Calculated properties

Ga6PAs2Sb3 (space group Pm)
functional: DFT-LDA
cell volume per atom: 24.4 Å3/atom

Ag3Cd (space group P6_3/mmc)
functional: GGA-PBEsol
cell volume per atom: 17.3 Å3/atom

tetradymite-type Sb2SeTe2 (space group R-3m)
functional: PBE+D3(BJ)
cell volume per atom: 29.7 Å3/atom
measured: volume = 30.32 Å³/atom (302 K, diffraction)

ZrSn2GeO8 (space group I-4)
functional: MACE-MPA-0+D3(BJ) (machine-learned potential)
cell volume per atom: 11.1 Å3/atom